{"formula": "monoclinic gadolinium zinc sulfide Gd2ZnS4", "sg": "P21", "xc": "PBE", "volume [Å^3/atom]": 22}
{"formula": "monoclinic thallium copper selenide TlCu3Se2", "sg": "C2/m", "xc": "r2SCAN+rVV10", "E_form [eV per atom]": -0.2}
{"formula": "orthorhombic MnNa2H2O", "sg": "Cmc21", "xc": "r²SCAN", "volume [Å^3/atom]": 15}
{"formula": "cubic intermetallic Ta3Ir", "sg": "Pm-3n", "xc": "r²SCAN", "calculated density [g/cm^3]": 17.98, "decomposition energy (negative if stable) [meV atom⁻¹]": -135, "E_coh [eV per atom]": 8.29, "total DOS at the Fermi energy [per eV per atom]": 0.30}
{"formula": "orthorhombic yttrium zirconium fluoride YZrF7", "sg": "Imma", "xc": "PBE", "net magnetic moment μ [μB per atom]": 0.0}
{"formula": "monoclinic manganese vanadium oxide MnVO4", "sg": "C2/m", "xc": "r2SCAN+U+rVV10", "calculated density [g/cm^3]": 4.02, "decomposition energy (negative if stable) [meV atom⁻¹]": 31}
{"formula": "orthorhombic lanthanum niobium vanadium oxide LaNb2VO6", "sg": "Amm2", "xc": "G0W0 with the Wannier-Mott model (from r2SCAN)", "remark": "estimated for the indirect exciton, with the direct one at 1.63 eV, and with the binding by the Wannier-Mott model", "calculated optical energy gap from BSE on top of G0W0 [eV]": 1.48}
{"formula": "YBiO2I2", "sg": "P4mm", "case": "gap: HSE06, wavelength: 775, thickness: 500", "xc": "r2SCAN with independent particles and HSE06's gap, where absorption reaches 1 per μm", "remark": "by direct transitions alone, 0.49 eV above the indirect gap", "photon energy at which the absorption coefficient reaches 1 μm⁻¹ [eV]": 3.13}
{"formula": "tetragonal magnesium antimonide Mg3Sb2", "sg": "P42/nmc", "xc": "diffusion Monte Carlo on cohesion (with LDA's fixed nodes, against r2SCAN+rVV10)", "DMC correction to E_coh [eV per atom]": -0.23}
{"formula": "MnPtBi", "sg": "F-43m", "xc": "r²SCAN", "E_form [eV per atom]": -0.4}
{"formula": "triclinic lutetium indium zirconium oxide Lu2In2Zr3O12", "sg": "P1", "xc": "r²SCAN", "calculated density [g/cm^3]": 7.30, "decomposition energy (negative if stable) [meV atom⁻¹]": 42, "E_coh [eV per atom]": 6.64}
{"formula": "monoclinic rubidium sodium copper sulfide RbNaCu6S4", "sg": "Cm", "xc": "DD-r2SCANH with spin-orbit coupling", "DD-r2SCANH minimum direct gap minus fundamental gap [eV]": 0.00}
{"formula": "RhPtGe", "sg": "Pnma", "xc": "r²SCAN", "calculated density [g/cm^3]": 14.00, "decomposition energy (negative if stable) [meV atom⁻¹]": 12, "E_coh [eV per atom]": 5.44, "total DOS at the Fermi energy [per eV per atom]": 0.52}
{"formula": "tetragonal lanthanum thorium antimonide LaThSb", "sg": "P4/nmm", "xc": "r2SCAN+rVV10", "shear modulus [GPa]": 30.2, "Young's modulus E [GPa]": 78.2}
{"formula": "Cs5Pd2Pb8", "sg": "Cmmm", "xc": "r2SCAN+rVV10", "calculated band gap E_g [eV]": 0.0}
{"formula": "triclinic lithium iridium oxide Li3IrO4", "sg": "P-1", "xc": "r²SCAN", "calculated minimum direct energy gap [eV]": 0.54}
{"formula": "tetragonal cadmium indium selenide CdIn2Se4", "sg": "I-42m", "observed": "CdIn2Se4 (P-42m): band gap 1.55 eV (photocurrent spectral response in a photoelectrochemical cell)", "xc": "HSE06", "calculated band gap E_g [eV]": 1.7}
{"formula": "rhombohedral strontium mercury oxide SrHgO2", "sg": "R-3m", "xc": "an optimally tuned hybrid with spin-orbit coupling", "calculated band gap E_g [eV]": 4.9}
{"formula": "tetragonal lithium aluminum sulfide LiAlS2", "sg": "I-42d", "xc": "HSE06", "E_form [eV per atom]": -1.4}
{"formula": "LiNiO2", "sg": "P21/c", "observed": "LiNiO2 (R-3m): formation enthalpy -593.2 kJ/mol (powder, 298 K, high-temperature oxide melt drop solution calorimetry)", "xc": "r²SCAN", "E_form [eV per atom]": -1.6}
{"formula": "Cu7O8", "sg": "R-3m", "xc": "r²SCAN", "E_form [eV per atom]": -0.7}
{"formula": "orthorhombic cesium potassium palladium arsenide CsKPdAs2", "sg": "Cmcm", "xc": "HSEsol", "E_form [eV per atom]": -0.6}
{"formula": "cubic cesium lithium iridium fluoride Cs2LiIrF6", "sg": "Fm-3m", "xc": "r²SCAN", "net magnetic moment μ [μB per atom]": 0.0}
{"formula": "CaMoO4", "sg": "Cmcm", "observed": "CaMoO4 (phase not stated): density 4255 kg/m³ (single crystal, tetragonal 4/m)", "xc": "r²SCAN", "calculated density [g/cm^3]": 3.36, "decomposition energy (negative if stable) [meV atom⁻¹]": 68, "E_coh [eV per atom]": 5.87}
{"formula": "orthorhombic POI3", "sg": "Pnma", "xc": "PBE+D3", "calculated density [g/cm^3]": 4.21}
{"formula": "hexagonal FeCsSiO4", "sg": "P63", "xc": "r2SCAN+U", "site magnetic moment (max.) [μ_B]": 3.82, "μ_0M_s [T]": 0.00, "energy of the lowest non-ferromagnetic order relative to the ferromagnetic state [meV per magnetic atom]": -11}
{"formula": "triclinic LiHCO3·H2O", "sg": "P-1", "xc": "r2SCAN+rVV10", "calculated density [g/cm^3]": 1.71, "decomposition energy (negative if stable) [meV atom⁻¹]": 23, "E_coh [eV per atom]": 4.52}
{"formula": "TaNi4P2", "sg": "P42/mnm", "xc": "PBE", "net magnetic moment μ [μB per atom]": 0.0}
{"formula": "monoclinic Ca4Ba2Br9Cl3", "sg": "Pm", "xc": "PBE", "E_form [eV per atom]": -2.2}
{"formula": "hexagonal samarium silver germanide SmAgGe", "sg": "P63mc", "xc": "PBE", "E_form [eV per atom]": -0.6}
{"formula": "tetragonal strontium copper antimonide SrCu2Sb2", "sg": "P4/nmm", "xc": "r²SCAN", "shear modulus [GPa]": 21, "Young's modulus E [GPa]": 57}
{"formula": "tetragonal zirconium chromium hydride ZrCr2H4", "sg": "I41/a", "xc": "r²SCAN", "site magnetic moment (max.) [μ_B]": 2.52, "μ_0M_s [T]": 0.00, "absolute spin polarisation at the Fermi level [%]": 0.0, "energy of the lowest non-ferromagnetic order relative to the ferromagnetic state [meV per magnetic atom]": -279}